An ultrathin sheet of InSbTe3 (+2% uniaxial strain along the shortest lattice vector) was studied in DFT-r2SCAN (remark: doubtful), where its E_vac − E_VBM equals 5.1 eV. Ni2CoRuSi8 (R3m, rhombohedral) was studied in DFT-PBEsol, where its cell volume per atom equals 13 A^3/atom. Within DFT-PBEsol, Bi (Fm-3m) is found to have a crystal density of 11.51 g/cm3, a mean nearest-neighbor separation of 3.493 Å, a unit-cell parameter a of 4.940 Å and a shortest Bi–X distance (X any atom) of 3.493 Å. Experiment gives Bi (trigonal, R-3m) a density of 9.79 g/cm³ (single crystal, 295 K). Within DFT-PBEsol, chalcopyrite copper indium diselenide is found to have a cell volume per atom of 24 A^3/atom. In experiments on it, the volume is 24.30 Å³/atom (293 K, diffraction). V2N (divanadium nitride) (R-3m, rhombohedral) was studied in DFT-r2SCAN, where its cell volume per atom equals 11 A^3/atom. α-CsPbI3 (Pm-3m) was studied in GW (G0W0 from LDA), where its calculated bandgap equals 2.0 eV. Within TPSS, AgNi (P4/mmm, tetragonal) (remark: doubtful: it includes the strain energy of another functional's geometry) is found to have a heat of formation of 0.3 eV/atom. Within DFT (LDA), GaInY2O6 (P-6m2, hexagonal) (+2% axial strain in the [11-20] direction) is found to have a hole conductivity effective mass (directional harmonic mean) of 1.116 m_e. Within DFT-PBE, CdFeCs2Si6N6 (Fm-3m, cubic) is found to have a hole conductivity effective mass (directional harmonic mean) of 0.893 m_e. ZrSn3S8 (R-3m) was studied in DFT-PBE, where its heat of formation equals -0.6 eV/atom. BaCO3 (barium carbonate) (Pnma, orthorhombic) was studied in PBE+D4, where its calculated lowest direct bandgap equals 4.450 eV. Within r2SCAN+D3(BJ), WMo2VS8 (Imm2) (-3.6% biaxial strain in the (010) plane) is found to have an electronic density of states near the Fermi level (within about 0.4 eV) of 0.235 states/eV per atom, an energy relative to the unstrained structure of 43.87 meV/atom and an average in-plane stress (tensile positive) of -11.72 GPa. Within MACE-MPA-0+D3(BJ) (machine-learned potential), MgHfO3 (magnesium hafnate) (R32, rhombohedral) is found to have a heat of formation of -3.4 eV/atom. TiSnPb2O6 (P4mm, tetragonal) was studied in DFT-r2SCAN, where its calculated lowest direct bandgap equals 2.370 eV. Within MEAM (force field), Cu4Ni (R-3m, rhombohedral) (+2.4% axial strain in the [0001] direction) is found to have an energy relative to the unstrained structure of 4.621 meV/atom and a uniaxial tensile stress (negative in compression) of 5.285 GPa. Within DFT (LDA), AlGaScN3 (I4mm, tetragonal) is found to have a calculated lowest direct bandgap of 0.743 eV. Within DFT-HSE06, HgSnS2 (P-4m2, tetragonal) (remark: doubtful: the step to a band edge, which was taken from another method's bands, may not hold here) is found to have a calculated bandgap of 0.6 eV. Within DFT (LDA), TaC (tantalum carbide) (R3m, rhombohedral) is found to have a calculated bandgap of 0.0 eV. Within GFN1-xTB (tight binding), NbSSe (R3m) (+1.6% biaxial strain in the (0001) plane, other dimensions held) is found to have an electronic density of states near the Fermi level (within about 0.2 eV) of 1.492 states/eV per atom, an average band velocity magnitude at EF of 1.086 10⁵ m/s, an energy relative to the unstrained structure of 3.761 meV/atom and an average in-plane stress (tensile positive) of 1.989 GPa. HfTi4CN4 (R3m, rhombohedral) (+1% axial strain in the [11-20] direction) was studied in PET-MAD-S 1.6 (machine-learned potential), where its energy relative to the unstrained structure equals 1.135 meV/atom and its uniaxial tensile stress (negative in compression) equals 3.640 GPa. Within DFT-PBE, PdCa (Pm-3m, cubic) (cell parameters taken from CaHg) is found to have a calculated bandgap of 0.0 eV. Within DFT-r2SCAN, Ti4HfN5 (I4/m, tetragonal) (+1% axial strain in the [001] direction) is found to have a unit-cell parameter a of 6.794 Å, a lattice parameter c of 4.358 Å, a crystal density of 7.263 g/cm3, a mean nearest-neighbor separation of 2.108 Å, a shortest center-to-vertex distance in the Ti coordination polyhedron of 2.094 Å and a maximum first-shell Ti–neighbour separation r_max of 2.179 Å. YLa5O9 (P3m1, trigonal) (ε_biax = -0.75% in the (11-20) plane) was studied in MACE-MPA-0 (machine-learned potential), where its cell volume per atom equals 16 A^3/atom. TiSc2BaO6 (R32, rhombohedral) was studied in MACE-MPA-0 (machine-learned potential), where its cell volume per atom equals 14 A^3/atom.